Chevrel-phase BaMo$_{6}$S$_{8}$ (-1.5% biaxial strain in the (0001) plane) was studied in DFT-r2SCAN, where its cell volume per atom equals 19.5 Å³ per atom. Experimentally, unstrained BaMo6S8 (R-3) has a volume of 19.54 Å³/atom (177 K, diffraction).

Within PBE+D3(BJ), ScAsSe$_{2}$Te$_{2}$ (P$\bar{6}$m2) is found to have a cell volume per atom of 24.9 Å³ per atom.

TiCu (P3m1) was studied in EAM (force field), where its cell volume per atom equals 15.3 Å³ per atom. In the lab, TiCu (P4/mmm) shows a volume of 14.08 Å³/atom (diffraction).

rock salt ZrC (Fm$\bar{3}$m) was studied in AM05, where its cell volume per atom equals 12.7 Å³ per atom. In experiments on it, the volume is 12.98 Å³/atom (298 K, diffraction).

Within AM05, NbP (P6$_{3}$/mmc) (started as wurtzite) is found to have a cell volume per atom of 18.8 Å³ per atom.

Within PET-OMAD-S+D3(BJ) (machine-learned potential), K$_{2}$SrH$_{2}$Br$_{2}$ (P4/mmm) (at 4 GPa) is found to have a cell volume per atom of 24.5 Å³ per atom.

Bi2InSbTe6 (R3m) (-1.2% biaxial strain in the (0001) plane) was studied in PBE+D3(BJ), where its cell volume per atom equals 31.8 Å³ per atom.

In$_{2}$GeSiO$_{7}$ (Cm) (-0.75% biaxial strain in the (001) plane) was studied in PET-MAD-S 1.6+D3(BJ) (machine-learned potential), where its cell volume per atom equals 12.3 Å³ per atom.

Within DFT (LDA), In4ISe2S (Cm) is found to have a cell volume per atom of 27.4 Å³ per atom.

Pd (Fm-3m) was studied in optB88-vdW, where its cell volume per atom equals 15.4 Å³ per atom. Measurements on it find a volume of 14.71 Å³/atom (diffraction).

CoSb$_{3}$ skutterudite (+1% uniaxial strain along [111]) was studied in DFT-r2SCAN, where its cell volume per atom equals 23.3 Å³ per atom. Experimentally, unstrained CoSb3 (Im-3) has a volume of 23.05 Å³/atom (diffraction).

Within SevenNet-0+D3(BJ) (machine-learned potential), MgMnS$_{2}$ (P$\bar{4}$m2) is found to have a cell volume per atom of 21.5 Å³ per atom.